Computed values

Compound, Space group, System, Theory, Theoretical smallest direct gap [eV], expt.
α-SnS, #62, +2% uniaxial strain along [001], HSE, 1.768, "unstrained SnS (orthorhombic alpha, Pnma): smallest direct gap 1.5 eV"
Cs2PbI2At2, #139, at 1.5 GPa, HISS, 2.191, -
SrAlAuS3, #63, -, GGA-PBEsol, 1.450, -
CaO, -, +1% biaxial strain in the (110) plane, BLYP+D3, 4.075, "unstrained CaO (NaCl structure, Fm-3m): smallest direct gap 6.88 eV (2 K, at X)"